Calculated properties

Compound, Symmetry, Theory, Result, experimental value
LaNi4Pd8, "I4/mmm, tetragonal", "phonons alone in PBEsol, with the spins held in order, at 300 K", phonon-limited electron MFP at 300 K 20.3 nm; ρph(300 K) 13.84 μΩ cm, -
(201) beta-tantalum metal surface, "P4_2/mnm, tetragonal", r2SCAN, γ_surf 2.83 J/m², "Ta (bcc, Im-3m): mean surface energy 2.9 J/m² (value for 0 K)"
Ag3Sn2Ge3P6, "I-43m, cubic", r2SCAN+rVV10, K0 74 GPa, -
LiSiBO4, I-4, r2SCAN, mean atomic volume 9.4 A^3/atom, volume 9.29 Å³/atom (diffraction)